DFT results

| Compound | Space group | Case | Theory | Remark | Result | observed |
|---|---|---|---|---|---|---|
| Pt3CuAl4 | R3 | Ag atom occupying a Cu lattice site (Ag_Cu), substituted fraction x = 1/4 | PBEsol | doubtful | density of electronic states g(E) within roughly 0.4 eV on either side of the Fermi level 0.220 states/eV per atom | - |
| Ga3AlP2As2 | Pmm2 | Cd substituting for Ga (site 1 of 3), 16.7% Cd | PBE | - | length of lattice vector a 3.950 Å; unit cell dimension b 4.012 Å; cell length c 11.49 Å; mean dopant–neighbour distance over the 4 closest atoms 2.592 Å; relative variation of the volume per atom 2.462 % | - |
| CsCNO | Pnma | (001) face, 11.2 Å slab | PBEsol | - | surface formation energy 0.09 J m⁻² | - |
| TiV3O8 | C2/m | - | RPBE | - | total magnetic moment per atom 0.25 μB/atom | - |
| chalcopyrite AgGaSe2 | - | (110) face, 4.2 Å slab | HSE06@PBE | - | calculated minimum direct band gap 3.474 eV | bulk AgGaSe2 (I-42d): band gap = 1.8 eV (powder, optical band gap) |
| Al3V3C4O4 | Pm | neutral vacant O site (Va_O) (next to 3 V), 28 atoms per supercell | optB88-vdW | - | density of electronic states g(E) within roughly 0.4 eV on either side of the Fermi level 0.364 states/eV per atom; spin polarization around the Fermi energy 52.39 %; total spin moment ms of the cell 4.674 μ_B; maximum local spin moment 1.383 μ_B | - |
| K2NaCl3 | P-3m1 | S atom occupying a Cl lattice site (S_Cl) (next to 6 K), substituted fraction x = 1/12 | SevenNet-l3i5 (machine-learned potential) | - | ΔE_sub 3.22 eV | - |
| CdSe | - | (10-10) film, about 15 Å thick, with Te for the outermost Se | PBE+D3(BJ) | - | EA 4.35 eV | - |
| Sn3Ge2Si4C3 | Cm | - | PBE | - | density of electronic states g(E) within roughly 0.4 eV on either side of the Fermi level 0.193 states/eV per atom; E_mix (ref. Ge5Si4C3 and Sn5Si4C3, both Cm) 23.97 meV/atom | - |
| bcc Fe | - | - | optB88-vdW | - | density of electronic states g(E) within roughly 0.4 eV on either side of the Fermi level 0.978 states/eV per atom; spin polarization around the Fermi energy 31.52 %; maximum local spin moment 2.055 μ_B | ordered moment = 2.2 μB (bcc, for Fe, 0 K, neutron diffraction) |
| InGaSb2 | P3m1 | (11-20) face, 4.4 Å slab | PBEsol | - | surface formation energy 0.38 J m⁻² | - |
| rocksalt TaC | - | (110) face, 6.3 Å slab | vdW-DF-cx | - | workfunction 4.12 eV | TaC (Fm-3m): work function = 3.93 eV (298 K) |
| BeZn2S2Se | Imm2 | - | r²SCAN | - | length of lattice vector a 3.754 Å; unit cell dimension b 11.18 Å; cell length c 5.341 Å; mass per unit volume 4.189 g cm⁻³; avg. NN distance rNN 2.207 Å; shortest interatomic distance d_min 2.106 Å | - |
| CuAu-ordered Ga2PAs | P-4m2 | neutral Ga vacancy, 32-atom cell, from the pure elements | PW91 | doubtful: it includes the strain energy of another functional's geometry | formation energy 3.21 eV | - |
| In4PSb3 | Amm2 | - | vdW-DF-cx | - | cell volume per atom 33.1 Å³ per atom | - |
| 2H-SiC | - | neutral vacant Si site (Va_Si), 36 atoms per supercell | SCAN | - | total spin moment ms of the cell 1.999 μ_B; maximum local spin moment 0.365 μ_B | - |
| ThGa2 | P6/mmm | Ta atom occupying a Th lattice site (Ta_Th), substituted fraction x = 1/8 | PBEsol | - | ΔE_sub 3.35 eV | - |
| Mn2As | P4/nmm | (100) face, 8.9 Å slab | PBEsol | - | avg. NN distance rNN 2.407 Å; film thickness (nucleus to nucleus) 7.234 Å; shortest interatomic distance d_min 2.380 Å | - |
| NbSe2 | P63/mmc | sheet, 2 layers | PBE+D3(BJ) | - | cleavage energy Ecl 0.59 J m⁻² | - |
| CeZrO2S2 | R3m | neutral vacant Ce site (Va_Ce), 24 atoms per supercell | PBE0 | - | calculated widest DOS gap near the Fermi level EF 2.509 eV; calculated HOMO-LUMO energy gap ΔEHL 2.509 eV | - |
| Hf3ZnN | Cmcm | neutral Hf vacancy (14-fold site), 30-atom cell, from the pure elements | LDA | doubtful: it includes the strain energy of another functional's geometry | formation energy 3.93 eV | - |
| GeSb2SeTe3 | R3m | ultrathin sheet, 2L | r2SCAN+rVV10 | doubtful: it includes the strain energy of another functional's geometry | cleavage energy Ecl 0.41 J m⁻² | - |
| CoCu | P4/mmm | - | PBE | - | density of electronic states g(E) within roughly 0.4 eV on either side of the Fermi level 1.033 states/eV per atom; spin polarization around the Fermi energy -67.90 %; maximum local spin moment 1.724 μ_B | - |
| chalcopyrite MgGeP2 | - | (110) face, 8.2 Å slab | HSE06@PBE | - | ionization potential 5.84 eV | - |